According to SevenNet-0+D3(BJ) (machine-learned potential), Ga2AlN3 [P3m1] has an average volume per atom of 11.1 Å^3/atom.
At the GGA-PBEsol level, the (100) surface of tetragonal SrCaTi2O6 [No. 121] (t_film = 5.4 Å) shows an IP of 5.68 eV.
At the GGA-PBEsol level, orthorhombic CoNiAl2 [No. 51] shows a formation energy from the elements of -0.64 eV atom⁻¹.
At the rev-vdW-DF2 level, cubic BaTiO3 [Pm-3m] shows an average volume per atom of 13.0 Å^3/atom. Measurements on it find a volume of 12.86 Å³/atom (diffraction).
At the GGA-PBEsol level, Sb substituting for Si (site 3 of 3) in open-framework Si (Si24) [Cmcm] (1 in 36) shows an a-axis lattice constant of 3.888 Å, a lattice parameter b of 10.70 Å, a length of lattice vector c of 12.61 Å, a mean distance between the dopant and its 4 nearest neighbours of 2.574 Å and a relative change in mean atomic volume of 1.356 %.
According to r2SCAN+rVV10, orthorhombic In3PAs2 [No. 44] (remark: doubtful: it includes the strain energy of another functional's geometry) has a formation energy from the elements of -0.34 eV atom⁻¹.
At the GGA-PBEsol level, a substitutional Zn impurity at the Al site (ZnAl) in orthorhombic InAlAsSb [No. 25] (site fraction 1/8) shows an a-axis lattice constant of 4.274 Å, a lattice parameter b of 4.330 Å, a length of lattice vector c of 6.136 Å, a mean distance between the dopant and its 4 nearest neighbours of 2.544 Å and a relative change in mean atomic volume of -0.393 %.
According to GGA-PBEsol, a substitutional vanadium impurity at the Ti site (site 2 of 2) in trigonal BaSr2Ti3O9 [No. 164] (site fraction 1/6) (remark: doubtful) has a substitutional energy of 2.13 eV.